First-principles data

Within hybrid DFT (HSE06), cubic perovskite strontium manganese trioxide (temperature: 300) (remark: without scattering by spins) is found to have a HSE06 BTE lattice thermal conductivity κL in the best-conducting direction at 300 K of 10.68 W/(m·K), an isotropic average of κl at 300 K in the absence of isotopic disorder (HSE06 Boltzmann transport calculation) of 10.70 W/(m·K), a lattice contribution to the a-axis thermal conductivity at 300 K (HSE06 + BTE) of 10.68 W/(m·K), a bb component of the lattice thermal conductivity tensor at 300 K (BTE with HSE06 force constants) of 10.68 W/(m·K) and a HSE06 κph(300 K) along the crystallographic c axis from the Peierls–Boltzmann equation of 10.68 W/(m·K). BiNbO4 [Pnna] was studied in hybrid DFT (HSE06), where its HSE06 BTE lattice thermal conductivity κL in the best-conducting direction at 300 K equals 3.30 W/(m·K). AlVO4 [C2/m] (temperature: 300) was studied in hybrid DFT (HSE06), where its HSE06 BTE lattice thermal conductivity κL in the best-conducting direction at 300 K equals 17.88 W/(m·K), its isotropic average of κl at 300 K in the absence of isotopic disorder (HSE06 Boltzmann transport calculation) equals 13.91 W/(m·K), its relative contribution of four-phonon processes to the scattering of heat-carrying modes at 300 K, from the Boltzmann transport equation with HSE06 equals 8.3 %, its phonon mean free path at 50% cumulative lattice thermal conductivity at 300 K (BTE, HSE06) equals 50.0 nm, its lattice contribution to the a-axis thermal conductivity at 300 K (HSE06 + BTE) equals 13.90 W/(m·K) and its bb component of the lattice thermal conductivity tensor at 300 K (BTE with HSE06 force constants) equals 17.88 W/(m·K). Mg1 O2 V1 [P4/mmm, no. 123] (temperature: 300) was studied in hybrid DFT (HSE06) (remark: without scattering by spins), where its HSE06 BTE lattice thermal conductivity κL in the best-conducting direction at 300 K equals 42.10 W/(m·K), its isotropic average of κl at 300 K in the absence of isotopic disorder (HSE06 Boltzmann transport calculation) equals 41.18 W/(m·K), its lattice contribution to the a-axis thermal conductivity at 300 K (HSE06 + BTE) equals 42.10 W/(m·K), its bb component of the lattice thermal conductivity tensor at 300 K (BTE with HSE06 force constants) equals 42.10 W/(m·K) and its HSE06 κph(300 K) along the crystallographic c axis from the Peierls–Boltzmann equation equals 35.14 W/(m·K). Within hybrid DFT (HSE06), Al3 Ga1 N4 [R3m, no. 160] (temperature: 300, grain: 20) is found to have a HSE06 BTE lattice thermal conductivity κL in the best-conducting direction at 300 K of 162.74 W/(m·K), an isotropic average of κl at 300 K in the absence of isotopic disorder (HSE06 Boltzmann transport calculation) of 136.68 W/(m·K), a relative contribution of four-phonon processes to the scattering of heat-carrying modes at 300 K, from the Boltzmann transport equation with HSE06 of 2.0 %, a phonon mean free path at 50% cumulative lattice thermal conductivity at 300 K (BTE, HSE06) of 129.1 nm, a lattice contribution to the a-axis thermal conductivity at 300 K (HSE06 + BTE) of 162.74 W/(m·K) and a bb component of the lattice thermal conductivity tensor at 300 K (BTE with HSE06 force constants) of 162.74 W/(m·K). Within hybrid DFT (HSE06), TlCu3O2 [I4/mmm] is found to have a HSE06 BTE lattice thermal conductivity κL in the best-conducting direction at 300 K of 0.58 W/(m·K). Be2 N3 P1 [Cc, no. 9] was studied in hybrid DFT (HSE06), where its HSE06 BTE lattice thermal conductivity κL in the best-conducting direction at 300 K equals 173.70 W/(m·K). Ba4Ca2LaAgHf8O24 [Pm] (temperature: 300) was studied in hybrid DFT (HSE06), where its HSE06 BTE lattice thermal conductivity κL in the best-conducting direction at 300 K equals 1.94 W/(m·K), its isotropic average of κl at 300 K in the absence of isotopic disorder (HSE06 Boltzmann transport calculation) equals 1.75 W/(m·K), its relative contribution of four-phonon processes to the scattering of heat-carrying modes at 300 K, from the Boltzmann transport equation with HSE06 equals 16.9 %, its phonon mean free path at 50% cumulative lattice thermal conductivity at 300 K (BTE, HSE06) equals 4.3 nm, its lattice contribution to the a-axis thermal conductivity at 300 K (HSE06 + BTE) equals 1.79 W/(m·K) and its bb component of the lattice thermal conductivity tensor at 300 K (BTE with HSE06 force constants) equals 1.53 W/(m·K). In experiments on WS2 (P63/mmc), the thermal conductivity is 124 W/(m K) (in the basal plane, 295 K). Within HSE06+D3, tungstenite (tungsten(IV) sulfide) [P6_3/mmc, no. 194] (temperature: 300) is found to have a HSE06 BTE lattice thermal conductivity κL in the best-conducting direction at 300 K of 226.52 W/(m·K), an isotropic average of κl at 300 K in the absence of isotopic disorder (HSE06 Boltzmann transport calculation) of 211.58 W/(m·K), a relative contribution of four-phonon processes to the scattering of heat-carrying modes at 300 K, from the Boltzmann transport equation with HSE06 of 3.8 %, a phonon mean free path at 50% cumulative lattice thermal conductivity at 300 K (BTE, HSE06) of 380.6 nm, a lattice contribution to the a-axis thermal conductivity at 300 K (HSE06 + BTE) of 226.52 W/(m·K) and a bb component of the lattice thermal conductivity tensor at 300 K (BTE with HSE06 force constants) of 226.52 W/(m·K). Within hybrid DFT (HSE06), MgAl2SiN4 [I-42m] (temperature: 300) is found to have a HSE06 BTE lattice thermal conductivity κL in the best-conducting direction at 300 K of 124.24 W/(m·K), an isotropic average of κl at 300 K in the absence of isotopic disorder (HSE06 Boltzmann transport calculation) of 129.44 W/(m·K), a relative contribution of four-phonon processes to the scattering of heat-carrying modes at 300 K, from the Boltzmann transport equation with HSE06 of 1.8 %, a phonon mean free path at 50% cumulative lattice thermal conductivity at 300 K (BTE, HSE06) of 169.3 nm, a lattice contribution to the a-axis thermal conductivity at 300 K (HSE06 + BTE) of 124.24 W/(m·K) and a bb component of the lattice thermal conductivity tensor at 300 K (BTE with HSE06 force constants) of 124.24 W/(m·K). LaAlTeO6 [P312] (temperature: 300) was studied in hybrid DFT (HSE06), where its HSE06 BTE lattice thermal conductivity κL in the best-conducting direction at 300 K equals 9.03 W/(m·K), its isotropic average of κl at 300 K in the absence of isotopic disorder (HSE06 Boltzmann transport calculation) equals 8.52 W/(m·K), its relative contribution of four-phonon processes to the scattering of heat-carrying modes at 300 K, from the Boltzmann transport equation with HSE06 equals 4.0 %, its phonon mean free path at 50% cumulative lattice thermal conductivity at 300 K (BTE, HSE06) equals 30.8 nm, its lattice contribution to the a-axis thermal conductivity at 300 K (HSE06 + BTE) equals 9.03 W/(m·K) and its bb component of the lattice thermal conductivity tensor at 300 K (BTE with HSE06 force constants) equals 9.03 W/(m·K). Fe1 K1 O4 Pt1 [P2/m, no. 10] (temperature: 300) was studied in hybrid DFT (HSE06) (remark: without scattering by spins), where its HSE06 BTE lattice thermal conductivity κL in the best-conducting direction at 300 K equals 15.70 W/(m·K), its isotropic average of κl at 300 K in the absence of isotopic disorder (HSE06 Boltzmann transport calculation) equals 8.85 W/(m·K), its lattice contribution to the a-axis thermal conductivity at 300 K (HSE06 + BTE) equals 8.45 W/(m·K), its bb component of the lattice thermal conductivity tensor at 300 K (BTE with HSE06 force constants) equals 15.70 W/(m·K) and its HSE06 κph(300 K) along the crystallographic c axis from the Peierls–Boltzmann equation equals 2.58 W/(m·K). Within hybrid DFT (HSE06), Mg2SnTa2O9 [R-3c] (temperature: 300) is found to have a HSE06 BTE lattice thermal conductivity κL in the best-conducting direction at 300 K of 6.54 W/(m·K), an isotropic average of κl at 300 K in the absence of isotopic disorder (HSE06 Boltzmann transport calculation) of 6.42 W/(m·K), a relative contribution of four-phonon processes to the scattering of heat-carrying modes at 300 K, from the Boltzmann transport equation with HSE06 of 4.9 %, a phonon mean free path at 50% cumulative lattice thermal conductivity at 300 K (BTE, HSE06) of 55.3 nm, a lattice contribution to the a-axis thermal conductivity at 300 K (HSE06 + BTE) of 6.54 W/(m·K) and a bb component of the lattice thermal conductivity tensor at 300 K (BTE with HSE06 force constants) of 6.54 W/(m·K). Within hybrid DFT (HSE06), FeAl3 [P42/mnm] is found to have a HSE06 BTE lattice thermal conductivity κL in the best-conducting direction at 300 K of 11.06 W/(m·K) and a fraction of bulk lattice thermal conductivity retained at a grain size of 50 nm at 300 K (HSE06) of 52 %. Within hybrid DFT (HSE06), Al3 In1 N4 [P-43m, no. 215] (temperature: 300) is found to have a HSE06 BTE lattice thermal conductivity κL in the best-conducting direction at 300 K of 103.14 W/(m·K), an isotropic average of κl at 300 K in the absence of isotopic disorder (HSE06 Boltzmann transport calculation) of 103.69 W/(m·K), a relative contribution of four-phonon processes to the scattering of heat-carrying modes at 300 K, from the Boltzmann transport equation with HSE06 of 2.0 %, a phonon mean free path at 50% cumulative lattice thermal conductivity at 300 K (BTE, HSE06) of 249.8 nm, a lattice contribution to the a-axis thermal conductivity at 300 K (HSE06 + BTE) of 103.14 W/(m·K) and a bb component of the lattice thermal conductivity tensor at 300 K (BTE with HSE06 force constants) of 103.14 W/(m·K). Ir1 Sb1 Te1 [P2_13, no. 198] (temperature: 300, grain: 50) was studied in hybrid DFT (HSE06), where its HSE06 BTE lattice thermal conductivity κL in the best-conducting direction at 300 K equals 22.46 W/(m·K), its isotropic average of κl at 300 K in the absence of isotopic disorder (HSE06 Boltzmann transport calculation) equals 23.46 W/(m·K), its relative contribution of four-phonon processes to the scattering of heat-carrying modes at 300 K, from the Boltzmann transport equation with HSE06 equals 3.4 %, its phonon mean free path at 50% cumulative lattice thermal conductivity at 300 K (BTE, HSE06) equals 91.9 nm, its lattice contribution to the a-axis thermal conductivity at 300 K (HSE06 + BTE) equals 22.46 W/(m·K) and its bb component of the lattice thermal conductivity tensor at 300 K (BTE with HSE06 force constants) equals 22.46 W/(m·K). chalcopyrite BeGeN2 (temperature: 300) was studied in hybrid DFT (HSE06), where its HSE06 BTE lattice thermal conductivity κL in the best-conducting direction at 300 K equals 91.70 W/(m·K), its isotropic average of κl at 300 K in the absence of isotopic disorder (HSE06 Boltzmann transport calculation) equals 99.79 W/(m·K), its relative contribution of four-phonon processes to the scattering of heat-carrying modes at 300 K, from the Boltzmann transport equation with HSE06 equals 1.2 %, its phonon mean free path at 50% cumulative lattice thermal conductivity at 300 K (BTE, HSE06) equals 263.4 nm, its lattice contribution to the a-axis thermal conductivity at 300 K (HSE06 + BTE) equals 77.31 W/(m·K) and its bb component of the lattice thermal conductivity tensor at 300 K (BTE with HSE06 force constants) equals 77.31 W/(m·K). Within hybrid DFT (HSE06), Bi5 O15 V3 [P1, no. 1] (temperature: 300) is found to have a HSE06 BTE lattice thermal conductivity κL in the best-conducting direction at 300 K of 1.27 W/(m·K), an isotropic average of κl at 300 K in the absence of isotopic disorder (HSE06 Boltzmann transport calculation) of 0.99 W/(m·K), a relative contribution of four-phonon processes to the scattering of heat-carrying modes at 300 K, from the Boltzmann transport equation with HSE06 of 17.2 %, a phonon mean free path at 50% cumulative lattice thermal conductivity at 300 K (BTE, HSE06) of 9.3 nm, a lattice contribution to the a-axis thermal conductivity at 300 K (HSE06 + BTE) of 0.88 W/(m·K) and a bb component of the lattice thermal conductivity tensor at 300 K (BTE with HSE06 force constants) of 1.23 W/(m·K). Within hybrid DFT (HSE06), MgBe2V2O8 [P-3] (temperature: 300) is found to have a HSE06 BTE lattice thermal conductivity κL in the best-conducting direction at 300 K of 13.51 W/(m·K), an isotropic average of κl at 300 K in the absence of isotopic disorder (HSE06 Boltzmann transport calculation) of 12.04 W/(m·K), a relative contribution of four-phonon processes to the scattering of heat-carrying modes at 300 K, from the Boltzmann transport equation with HSE06 of 4.8 %, a phonon mean free path at 50% cumulative lattice thermal conductivity at 300 K (BTE, HSE06) of 45.2 nm, a lattice contribution to the a-axis thermal conductivity at 300 K (HSE06 + BTE) of 13.51 W/(m·K) and a bb component of the lattice thermal conductivity tensor at 300 K (BTE with HSE06 force constants) of 13.51 W/(m·K). Within hybrid DFT (HSE06), As1 K1 Mg1 [P4/nmm, no. 129] (temperature: 300) is found to have a HSE06 BTE lattice thermal conductivity κL in the best-conducting direction at 300 K of 5.47 W/(m·K), an isotropic average of κl at 300 K in the absence of isotopic disorder (HSE06 Boltzmann transport calculation) of 4.31 W/(m·K), a relative contribution of four-phonon processes to the scattering of heat-carrying modes at 300 K, from the Boltzmann transport equation with HSE06 of 13.0 %, a phonon mean free path at 50% cumulative lattice thermal conductivity at 300 K (BTE, HSE06) of 20.5 nm, a lattice contribution to the a-axis thermal conductivity at 300 K (HSE06 + BTE) of 5.47 W/(m·K) and a bb component of the lattice thermal conductivity tensor at 300 K (BTE with HSE06 force constants) of 5.47 W/(m·K). CaCo2O4 [Pnma] (temperature: 300) was studied in hybrid DFT (HSE06), where its HSE06 BTE lattice thermal conductivity κL in the best-conducting direction at 300 K equals 52.04 W/(m·K), its isotropic average of κl at 300 K in the absence of isotopic disorder (HSE06 Boltzmann transport calculation) equals 30.30 W/(m·K), its relative contribution of four-phonon processes to the scattering of heat-carrying modes at 300 K, from the Boltzmann transport equation with HSE06 equals 2.4 %, its phonon mean free path at 50% cumulative lattice thermal conductivity at 300 K (BTE, HSE06) equals 59.0 nm, its lattice contribution to the a-axis thermal conductivity at 300 K (HSE06 + BTE) equals 18.30 W/(m·K) and its bb component of the lattice thermal conductivity tensor at 300 K (BTE with HSE06 force constants) equals 52.04 W/(m·K). BiMgVO5 [P21/c] (temperature: 300) was studied in hybrid DFT (HSE06), where its HSE06 BTE lattice thermal conductivity κL in the best-conducting direction at 300 K equals 2.82 W/(m·K), its isotropic average of κl at 300 K in the absence of isotopic disorder (HSE06 Boltzmann transport calculation) equals 2.40 W/(m·K), its relative contribution of four-phonon processes to the scattering of heat-carrying modes at 300 K, from the Boltzmann transport equation with HSE06 equals 9.3 %, its phonon mean free path at 50% cumulative lattice thermal conductivity at 300 K (BTE, HSE06) equals 40.6 nm, its lattice contribution to the a-axis thermal conductivity at 300 K (HSE06 + BTE) equals 2.28 W/(m·K) and its bb component of the lattice thermal conductivity tensor at 300 K (BTE with HSE06 force constants) equals 2.09 W/(m·K). Within hybrid DFT (HSE06), Ca1 Mg2 P2 [P-3m1, no. 164] is found to have a HSE06 BTE lattice thermal conductivity κL in the best-conducting direction at 300 K of 8.29 W/(m·K). O10 Sn1 Ta2 Te1 [P1, no. 1] (temperature: 300) was studied in hybrid DFT (HSE06), where its HSE06 BTE lattice thermal conductivity κL in the best-conducting direction at 300 K equals 14.69 W/(m·K), its isotropic average of κl at 300 K in the absence of isotopic disorder (HSE06 Boltzmann transport calculation) equals 11.65 W/(m·K), its relative contribution of four-phonon processes to the scattering of heat-carrying modes at 300 K, from the Boltzmann transport equation with HSE06 equals 3.0 %, its phonon mean free path at 50% cumulative lattice thermal conductivity at 300 K (BTE, HSE06) equals 77.1 nm, its lattice contribution to the a-axis thermal conductivity at 300 K (HSE06 + BTE) equals 9.93 W/(m·K) and its bb component of the lattice thermal conductivity tensor at 300 K (BTE with HSE06 force constants) equals 9.68 W/(m·K). Ga2 Ge1 N4 Zn1 [Pmn2_1, no. 31] (temperature: 300) was studied in hybrid DFT (HSE06), where its HSE06 BTE lattice thermal conductivity κL in the best-conducting direction at 300 K equals 97.81 W/(m·K), its isotropic average of κl at 300 K in the absence of isotopic disorder (HSE06 Boltzmann transport calculation) equals 101.35 W/(m·K), its relative contribution of four-phonon processes to the scattering of heat-carrying modes at 300 K, from the Boltzmann transport equation with HSE06 equals 3.3 %, its phonon mean free path at 50% cumulative lattice thermal conductivity at 300 K (BTE, HSE06) equals 608.3 nm, its lattice contribution to the a-axis thermal conductivity at 300 K (HSE06 + BTE) equals 89.29 W/(m·K) and its bb component of the lattice thermal conductivity tensor at 300 K (BTE with HSE06 force constants) equals 91.90 W/(m·K). ZnGa2GeP4 [I-42m] (temperature: 300) was studied in hybrid DFT (HSE06), where its HSE06 BTE lattice thermal conductivity κL in the best-conducting direction at 300 K equals 56.52 W/(m·K), its isotropic average of κl at 300 K in the absence of isotopic disorder (HSE06 Boltzmann transport calculation) equals 61.19 W/(m·K), its relative contribution of four-phonon processes to the scattering of heat-carrying modes at 300 K, from the Boltzmann transport equation with HSE06 equals 10.0 %, its phonon mean free path at 50% cumulative lattice thermal conductivity at 300 K (BTE, HSE06) equals 612.8 nm, its lattice contribution to the a-axis thermal conductivity at 300 K (HSE06 + BTE) equals 56.47 W/(m·K) and its bb component of the lattice thermal conductivity tensor at 300 K (BTE with HSE06 force constants) equals 56.47 W/(m·K). Within hybrid DFT (HSE06), B2 Be2 O5 [Ima2, no. 46] is found to have a HSE06 BTE lattice thermal conductivity κL in the best-conducting direction at 300 K of 30.48 W/(m·K). wurtzite beryllium monosulfide (temperature: 300) was studied in hybrid DFT (HSE06), where its HSE06 BTE lattice thermal conductivity κL in the best-conducting direction at 300 K equals 136.40 W/(m·K), its isotropic average of κl at 300 K in the absence of isotopic disorder (HSE06 Boltzmann transport calculation) equals 143.98 W/(m·K), its relative contribution of four-phonon processes to the scattering of heat-carrying modes at 300 K, from the Boltzmann transport equation with HSE06 equals 4.8 %, its phonon mean free path at 50% cumulative lattice thermal conductivity at 300 K (BTE, HSE06) equals 190.3 nm, its lattice contribution to the a-axis thermal conductivity at 300 K (HSE06 + BTE) equals 136.40 W/(m·K) and its bb component of the lattice thermal conductivity tensor at 300 K (BTE with HSE06 force constants) equals 136.40 W/(m·K). In the lab, YScO3 (cubic sesquioxide, Ia-3) shows a thermal conductivity of 4.1 W/(m K) (single crystal, undoped). YScO3 [P63cm] (temperature: 300) was studied in hybrid DFT (HSE06), where its HSE06 BTE lattice thermal conductivity κL in the best-conducting direction at 300 K equals 11.03 W/(m·K), its isotropic average of κl at 300 K in the absence of isotopic disorder (HSE06 Boltzmann transport calculation) equals 10.84 W/(m·K), its relative contribution of four-phonon processes to the scattering of heat-carrying modes at 300 K, from the Boltzmann transport equation with HSE06 equals 4.7 %, its phonon mean free path at 50% cumulative lattice thermal conductivity at 300 K (BTE, HSE06) equals 67.4 nm, its lattice contribution to the a-axis thermal conductivity at 300 K (HSE06 + BTE) equals 11.03 W/(m·K) and its bb component of the lattice thermal conductivity tensor at 300 K (BTE with HSE06 force constants) equals 11.03 W/(m·K). Within hybrid DFT (HSE06), Be2 Ni1 O3 [P-4m2, no. 115] (temperature: 300) is found to have a HSE06 BTE lattice thermal conductivity κL in the best-conducting direction at 300 K of 151.57 W/(m·K), an isotropic average of κl at 300 K in the absence of isotopic disorder (HSE06 Boltzmann transport calculation) of 127.63 W/(m·K), a relative contribution of four-phonon processes to the scattering of heat-carrying modes at 300 K, from the Boltzmann transport equation with HSE06 of 2.8 %, a phonon mean free path at 50% cumulative lattice thermal conductivity at 300 K (BTE, HSE06) of 81.7 nm, a lattice contribution to the a-axis thermal conductivity at 300 K (HSE06 + BTE) of 151.57 W/(m·K) and a bb component of the lattice thermal conductivity tensor at 300 K (BTE with HSE06 force constants) of 151.57 W/(m·K). Within hybrid DFT (HSE06), B4 O9 Sm2 [P-1, no. 2] is found to have a HSE06 BTE lattice thermal conductivity κL in the best-conducting direction at 300 K of 5.36 W/(m·K). Within hybrid DFT (HSE06), Bi2 F9 O6 Y5 [Pc, no. 7] (temperature: 300) is found to have a HSE06 BTE lattice thermal conductivity κL in the best-conducting direction at 300 K of 1.72 W/(m·K), an isotropic average of κl at 300 K in the absence of isotopic disorder (HSE06 Boltzmann transport calculation) of 1.33 W/(m·K), a relative contribution of four-phonon processes to the scattering of heat-carrying modes at 300 K, from the Boltzmann transport equation with HSE06 of 9.9 %, a phonon mean free path at 50% cumulative lattice thermal conductivity at 300 K (BTE, HSE06) of 5.0 nm, a lattice contribution to the a-axis thermal conductivity at 300 K (HSE06 + BTE) of 1.15 W/(m·K) and a bb component of the lattice thermal conductivity tensor at 300 K (BTE with HSE06 force constants) of 1.16 W/(m·K).